Calculated properties

ScSbS3 [I4/mmm] / r²SCAN+rVV10 / formation energy per atom: -0.97 eV atom⁻¹
orthorhombic antiperovskite Ca3SiO [Pnma] / r²SCAN / formation energy per atom: -1.64 eV atom⁻¹
YIn4N5 [R3m] / r²SCAN / formation energy per atom: -0.42 eV atom⁻¹
VCrMn4Co6B6 [Pm] / r²SCAN / formation energy per atom: -0.39 eV atom⁻¹
ZnTi3V2N6 [Pc] / r²SCAN / formation energy per atom: -1.41 eV atom⁻¹
FeGaO3 [P6_3/mmc] / r²SCAN+U / formation energy per atom: -1.82 eV atom⁻¹
Li2Sc3AsS4 [R-3m] / r²SCAN / formation energy per atom: -1.86 eV atom⁻¹
TaCoSi2 [Pnma] / r²SCAN / formation energy per atom: -0.52 eV atom⁻¹
ordered ZnSnAs1.5P0.5 [P-3m1] / r²SCAN+rVV10 / formation energy per atom: -0.03 eV atom⁻¹
SrZr2N2S2 [Amm2] / r²SCAN / formation energy per atom: -2.02 eV atom⁻¹
orthorhombic Ta3N5 / r²SCANh / formation energy per atom: -1.29 eV atom⁻¹; vs measured: formation enthalpy -849.8 kJ/mol (powder, high-temperature oxide melt drop solution calorimetry)
Cu8Bi [P-31m], no spin / optB86b-vdW / formation energy per atom: 0.16 eV atom⁻¹
AlZr3N5 [Pnma] / r²SCAN / formation energy per atom: -1.71 eV atom⁻¹
La3NiO4 [P-3m1] / r²SCAN / formation energy per atom: -3.08 eV atom⁻¹
Zn3TeSe2O4 [P1] / r²SCAN+rVV10 / formation energy per atom: -1.10 eV atom⁻¹
Cu3InO3 [P-1] / r²SCAN+rVV10 / formation energy per atom: -0.93 eV atom⁻¹
NiVF4 [Pmna] / r²SCAN+U / formation energy per atom: -2.33 eV atom⁻¹
tetragonal spinel NiCr2O4 / r²SCAN+U / formation energy per atom: -2.03 eV atom⁻¹; vs measured: NiCr2O4 (cubic, Fd-3m): formation enthalpy -1375.7 kJ/mol (298 K)
BiGeS4 [P2_12_12] / r²SCAN / formation energy per atom: -0.35 eV atom⁻¹
PdScTe3 [P63/mmc] / r²SCAN+rVV10 / formation energy per atom: -0.83 eV atom⁻¹
SrZnAl2S5 [P2_1] / r²SCAN / formation energy per atom: -1.46 eV atom⁻¹
Zr4TaN4 [I4/m] / r²SCAN / formation energy per atom: -1.66 eV atom⁻¹
Ti2RuO [C2/m] / r²SCAN / formation energy per atom: -1.74 eV atom⁻¹
SnGeSiS6 [P-1] / r²SCAN+rVV10 / formation energy per atom: -0.55 eV atom⁻¹